1. Tl2BaW2O8 (R-3m): HSE06 hybrid DFT theoretical band gap 5.0 eV
2. Ca3Zn2As2H4 (I4/mmm): r2SCAN meta-GGA net magnetic moment μ 0.0 μ_B/atom
3. Na3SbO4 (P2/c, #13): r2SCAN+rVV10 average volume per atom 12 Å³/atom; vs experiment: volume 12.21 Å³/atom (diffraction)
4. NdReOsB2 (Fdd2): r2SCAN meta-GGA volumetric mass density 11.80 g/cc, DOS at the Fermi level 0.483 per eV per atom